Calculated properties

Compound, Space group, Method, Result, observed
HgBF4, R-3m, G0W0 with spin-orbit coupling, calculated energy band gap 5.85 eV, -
PbTiO₃, Pbcm, G0W0 with spin-orbit coupling, calculated energy band gap 4.69 eV, -
CoAlB, Pmmm, DFT (r2SCAN), average volume per atom 9.7 Å³ per atom, -
Ir₃Pt₂P₂, C2/c, r²SCAN+rVV10, total magnetic moment per atom 0.00 μB per atom, -
ScVO₄, P2/c, DFT (r2SCAN), calculated energy band gap 2.22 eV, "ScVO4 (I41/amd): optical gap = 3.49 eV (77 K, lowest band of the luminescence excitation spectrum)"
YAu2InSe5, P21/m, r²SCAN+rVV10, total magnetic moment per atom 0.00 μB per atom, -
NiWO₄, P2/c, r²SCAN+U, average volume per atom 10.7 Å³ per atom, volume = 10.65 Å³/atom (diffraction)
Sr2Mg3O5, C2/m, DFT (r2SCAN), ΔEf -2.90 eV/atom, -